Computed values

MnFe(110) surface [P4/mmm, no. 123], t_film = 8.6 Å by DFT (LDA) (remark: doubtful) → E_vac − EF 4.42 eV
ordered Ge₀.₅Si₂.₅N₄ [Pm, no. 6], Al substitutional on Si (site 1 of 5), dopant: Al, 20% by hybrid DFT (HSE06) → calculated largest energy gap near the Fermi level 4.425 eV, calculated energy gap between occupied and unoccupied states 0.000 eV
VSi₂, (0001) film, around 11 Å in thickness by DFT (r2SCAN) (remark: doubtful) → E_vac − EF 4.14 eV
Ti₄CSe [F222, no. 22] by DFT (PBE) → density of states within about 0.4 eV of the Fermi energy 0.899 states/eV per atom
PbSnS₂ [Amm2, no. 38], sheet, thickness 1 layer by rVV10 → calculated electronic band gap 1.38 eV; vs expt.: bulk PbSnS2 (Pnma): optical gap 1.05 eV
LiMgN [P42/mmc], (101) surface, 5.8 Å film by HSE06@PBE → ionization potential 4.08 eV
HfGeTi₂O₈ [P3, no. 143] by LAK → calculated largest energy gap near the Fermi level 4.193 eV, calculated energy gap between occupied and unoccupied states 4.193 eV
ZrWTe₈(100) surface [P422, no. 89], t_film = 6.6 Å by DFT (PBE) → average nearest-neighbor distance ⟨dNN⟩ 2.848 angstrom, slab thickness between the outermost nuclei 4.386 angstrom, shortest interatomic distance d_min 2.831 angstrom
PdNiGe₂ [Pmc2₁, no. 26] by DFT (PBE) (remark: doubtful: it includes the strain energy of another functional's geometry) → E_form -0.32 eV/atom
ordered CuAl₀.₅Ga₀.₅O₂ [P3̄m1, no. 164], neutral Al vacancy defect, 32-atom cell, μi = μi(pure element) by SevenNet-l3i5+D3(BJ) (machine-learned potential) → energy of formation 9.59 eV
ordered Sn₀.₂₅Si₀.₂₅Ge₀.₅ [P3m1, no. 156], As substitutional on Ge (site 1 of 6), substitution level 1/18 by DFT (PBE) → a 4.193 angstrom, cell length c 20.50 angstrom, average distance from the impurity site to the 4 nearest atoms 2.616 angstrom, relative change in mean atomic volume 0.607 %
delta-WN, C substitutional on N, substitution level 1/18 by DFT (PBEsol) → ΔE_sub -0.32 eV
HfTa₂C₃ [P3̄m1, no. 164] by DFT (PBEsol) → K0 315 GPa
ordered In₀.₅Ga₀.₅As₀.₅Sb₀.₅(112̄0) surface [R3m, no. 160], t_film = 4.4 Å by DFT (LDA) → electron affinity (EA) 3.85 eV
MnP-type NiSi by MACE-MPA-0 (machine-learned potential) → volume 12.1 Å³ per atom; vs expt.: volume 12.10 Å³/atom (diffraction)
Na3LiI4 [P-43m], Cd substituting for Li, 1 in 4 by PBE+D4 → net μ_spin per cell 0.996 μ_B, maximum local spin moment 0.276 μ_B
MoSeTe [P-3m1], sheet, 3 layers by PET-OMat-S+D3(BJ) (machine-learned potential) → energy of cleavage 0.59 J m⁻²
CdZnSe2 [Pmc21] by DFT (r2SCAN) (remark: doubtful: it includes the strain energy of another functional's geometry) → E_form -0.79 eV/atom
AgAuF₄ [I4/mcm, no. 140] by DFT (PBEsol) → E_form -1.11 eV/atom
Mg3NH3 [Pm-3m], neutral N vacancy, 56-atom cell by r²SCAN+D3(BJ) (remark: doubtful) → net μ_spin per cell 1 μ_B
rock-salt PbSe [Fm-3m], I substituting for Se, 1 in 16 by PET-MAD-S 1.6 (machine-learned potential) → ΔE_sub 0.54 eV
ordered Na₀.₅Li₀.₅Ta₀.₅Nb₀.₅O₃ [R3, no. 146] by DFT (r2SCAN) → calculated electronic band gap 3.79 eV
K₂AlF₅ [P4/mmm, no. 123], neutral native K interstitial, 32-atom cell, μi = μi(pure element) by SevenNet-0+D3(BJ) (machine-learned potential) → energy of formation -1.80 eV
phenacite-type Ge₃N₄(0001) surface, t_film = 4.7 Å by DFT (PBE) → average nearest-neighbor distance ⟨dNN⟩ 1.815 angstrom, slab thickness between the outermost nuclei 3.850 angstrom, shortest interatomic distance d_min 1.762 angstrom